- Ru5Ge (space group P2/m), +2% uniaxial strain along [010], other dimensions held: HISS calculated band gap 0.00 eV
- monoclinic Ag<sub>2</sub>CO<sub>3</sub>, at 2.5 GPa: CAM-B3LYP (remark: without LO-TO splitting) highest optical phonon frequency at Γ 1585 cm⁻¹
- monoclinic As1 In3 S3 (space group Cm, No. 8): DFT-PBEsol Θ<sub>D</sub> (elastic) 187.2 K
- cubic Bi2 Pt1 (space group Fm-3m, No. 225): DFT (r2SCAN) Voigt-Reuss-Hill Poisson ratio ν<sub>VRH</sub> 0.379, longitudinal acoustic velocity (polycrystalline average) 3.146 km/s, polycrystalline transverse sound velocity 1.390 km/s, Θ<sub>D</sub> (elastic) 156.9 K [measured: Bi2 Pt1 (cubic beta phase, Pa-3): Debye temperature = 199 K (single crystal, calorimetric, relaxation calorimetry)]
- rhombohedral C1 Ge3 Pb1 Si3 (space group R3m, No. 160): DFT-PBEsol volume per atom 20.5 Å³/atom
- tetragonal Al3 Ir4 W1 (space group P4/mmm, No. 123): r2SCAN+SOC density of states within about 0.2 eV of the Fermi energy 0.222 states/eV per atom
- tetragonal Al1 Cs2 F8 Ga1 (space group I4/mmm, No. 139): DFT (r2SCAN) ε<sub>∞</sub> (isotropic average) 2.219, directionally averaged long-wavelength refractive index 1.490, optical birefringence (extraordinary minus ordinary) -0.017
- rhombohedral Ag1 Bi1 Br6 Li2 (space group R3, No. 146): DD-RSH-CAM+SOC (remark: doubtful: the step to a band edge, which was taken from another method's bands, may not hold here) calculated band gap 3.49 eV
- tetragonal Ge2 Si1 Sn1 (space group P-4m2, No. 115), -2.25% biaxial strain in the (001) plane: PBE0 calculated E<sub>g</sub> (direct) 1.539 eV
- Cu2ZnSnSe3Te (space group Cm), +2.4% biaxial strain in the (001) plane: DFT-PBEsol volume per atom 24.3 Å³/atom
- trigonal As2 Mg1 Zn2 (space group P-3m1, No. 164): DFT (r2SCAN) volume per atom 19.0 Å³/atom
- trigonal Ag2 Ca3 (space group P-3m1, No. 164): DFT-PBEsol volume per atom 28.7 Å³/atom
- orthorhombic Hf2 N1 Ti1 (space group Immm, No. 71): PET-OMat-S (machine-learned potential) wavenumber of the lowest-lying optical phonon at the Brillouin zone centre (negative if imaginary) 118.3 cm⁻¹
- As5P3 (space group P1): rVV10 heat of formation 0.05 eV/atom
- trigonal Ge1 O6 Sr1 Te1 (space group P312, No. 149): r2SCAN+D3(BJ)-ATM ε(0) 8.9
- Zn2CdS2Se (space group P3m1): DFT-PBEsol density of states within about 0.2 eV of the Fermi energy 0.185 states/eV per atom
- rhombohedral F6 Sr1 V1 (space group R-3m, No. 166), +2% biaxial strain in the (11-20) plane: DFT-PBEsol volume per atom 12.8 Å³/atom
- tetragonal Ag1 Ca1 Mg1 Si2 (space group I-4m2, No. 119): hybrid DFT (HSE06) bulk elastic modulus 67 GPa
- hexagonal Ba1 Mg1 O1 Po1 (space group P6<sub>3</sub>mc, No. 186): DFT-PBEsol wavenumber of the lowest-lying optical phonon at the Brillouin zone centre (negative if imaginary) 38.12 cm⁻¹, ε<sub>∞</sub> (isotropic average) 5.707, directionally averaged long-wavelength refractive index 2.389
- rhombohedral Mg2 Pb5 S4 Se3 (space group R3m, No. 160): DFT-PBEsol volume per atom 24.5 Å³/atom
- tetragonal Fe1 Pb1 Rh2 (space group I4/mmm, No. 139): hybrid DFT (HSE06) density of states within about 0.4 eV of the Fermi energy 0.247 states/eV per atom, spin polarization ratio near the Fermi energy -9.04 %, largest single-site spin moment (m<sub>max</sub>) 3.619 μB
- orthorhombic Ag2 F3 Rb1 (space group Immm, No. 71), on the lattice of RbNa2F3: DFT (r2SCAN) calculated band gap 0.51 eV
- rhombohedral F6 I1 K1 (space group R-3, No. 148): DFT-PBEsol elastic modulus C<sub>13</sub> 5.27 GPa, elastic modulus C<sub>33</sub> 22.43 GPa, elastic modulus C<sub>44</sub> 5.31 GPa, Voigt-Reuss-Hill Poisson ratio ν<sub>VRH</sub> 0.298, longitudinal acoustic velocity (polycrystalline average) 2.371 km/s, polycrystalline transverse sound velocity 1.271 km/s
- monoclinic Cd2 Cs2 Po2 S1 (space group C2/m, No. 12), +1% uniaxial strain along [001]: B1WC calculated band gap 1.78 eV